Computed values

Task: estimate the WC result for the (11-20) face of CaBe2As2 (P-3m1, trigonal) (7.7 Å film).
Answer: IP 4.12 eV

Q: What does GGA-PBE give for the (001) face of CsBSe3 (P21/c, monoclinic) (8.9 Å film)?
A: The IP is 4.51 eV.

Q: What does GGA-PBE give for the (001) surface of pyrite-type CdS2 (Pa-3) (6.3 Å film)?
A: The IP is 5.08 eV.

Task: estimate the LDA result for a 2D slab of orthorhombic stannous selenide (Pnma, orthorhombic) (2 layers).
Answer: IP 4.70 eV
Experimentally, SnSe (orthorhombic (GeS-type, Pnma)) has an ionisation energy of 4.92 eV ((100) face, XPS secondary cut-off).

Task: estimate the GGA-PBEsol result for the (11-20) face of Al2NP (P3m1, trigonal) (10.5 Å film).
Answer: IP 5.04 eV

Q: What does revPBE give for the (11-20) surface of InAl4Sb5 (R3m) (4.5 Å film)?
A: The IP is 4.85 eV.

Task: estimate the PBE+D3(BJ) result for the (11-20) surface of In2AlAs2Sb (P3m1) (8.7 Å film).
Answer: IP 4.91 eV

Task: estimate the GGA-PBE result for the (10-10) face of w-boron nitride (P63mc, hexagonal) (8.8 Å film).
Answer: IP 6.34 eV

Q: What does RPBE+D3 give for a 2D slab of BiSbTe3 (R3m, rhombohedral) (1 layer)?
A: The IP is 4.80 eV.

Q: What does r²SCAN give for a 2D slab of PtPdSe2Te2 (remark: doubtful)?
A: The IP is 5.23 eV.

Task: estimate the GGA-PBEsol result for the (11-20) face of SiSn (P63mc, hexagonal) (8.5 Å film, hydrogen-capped).
Answer: IP 4.75 eV

Q: What does GGA-PBE give for the (010) face of potassium trichlorocadmate (Pnma, orthorhombic) (8.1 Å film)?
A: The IP is 7.15 eV.

Task: estimate the GGA-PBEsol result for the (010) face of GaAlAsP (Cm, monoclinic) (11.8 Å film).
Answer: IP 5.33 eV

Task: estimate the HSE06@PBE result for a neutral S-on-Te antisite (next to 3 Sb) in a sheet of GeSb2S2Te2 (28-atom cell) (remark: doubtful).
Answer: IP 5.07 eV

Task: estimate the r²SCAN result for the (111) face of diamond-cubic germanium (Fd-3m, cubic) (16.3 Å film, hydrogen-capped).
Answer: IP 4.49 eV

Task: estimate the GGA-PBE result for the (11-20) surface of PbSnSeTe (R3m) (4.4 Å film).
Answer: IP 4.61 eV

Q: What does LDA give for the (110) surface of SrCaTe2 (P4/mmm) (16.2 Å film)?
A: The IP is 4.75 eV.

Task: estimate the LDA result for the (100) surface of rutile GeO2 (P42/mnm) (8.9 Å film).
Answer: IP 8.54 eV

Task: estimate the HSE03 result for the (100) face of In3P2As (I-4m2, tetragonal) (8.5 Å film).
Answer: IP 5.38 eV

Q: What does GGA-PBE give for the (110) face of YScInN3 (I4mm, tetragonal) (9.5 Å film)?
A: The IP is 3.71 eV.

Task: estimate the PBE+D3(BJ) result for the (10-10) face of Ga3AlIn2N6 (P31m, trigonal) (14.8 Å film).
Answer: IP 5.43 eV

Task: estimate the GGA-PBE result for the (11-20) face of CdZnTe2 (P3m1, trigonal) (6.7 Å film).
Answer: IP 5.48 eV

Q: What does HSE06@PBE give for the (11-20) surface of Pb2STe (P3m1) (6.5 Å film)?
A: The IP is 4.90 eV.

Q: What does LDA give for the (11-20) face of CdZn2Se3 (P3m1, trigonal) (6.1 Å film)?
A: The IP is 5.82 eV.

Task: estimate the r²SCAN result for the (100) face of GeTiO4 (P-421m, tetragonal) (4.6 Å film).
Answer: IP 8.54 eV

Q: What does rev-vdW-DF2 give for a sheet of WMo3O12 (Amm2) (2 layers) (remark: doubtful)?
A: The IP is 8.20 eV.

Q: What does LDA give for the (010) surface of CsPbBr3 (Pnma) (6.7 Å film)?
A: The IP is 5.96 eV.
When CsPbBr3 (orthorhombic perovskite, Pnma) is measured, the ionisation energy is 6.53 eV (film, UPS with fitted band onset).

Task: estimate the PBE+D3(BJ) result for a sheet of HgSO4 (Pmn21) (2 layers).
Answer: IP 7.15 eV

Q: What does WC give for the (11-20) face of GaInAsBi (R3m, rhombohedral) (6.7 Å film)?
A: The IP is 4.54 eV.

Task: estimate the HSE result for a (001) slab of potassium iodide (about 10 Å thick, with Rb for the outermost K).
Answer: IP 6.16 eV

Q: What does optB86b-vdW give for a 2D slab of Mo3S4SeTe (Cm, monoclinic) (3 layers) (remark: doubtful)?
A: The IP is 4.46 eV.

Task: estimate the GGA-PBE result for the (001) face of zinc tin trioxide (C2/m, monoclinic) (22.9 Å film).
Answer: IP 7.70 eV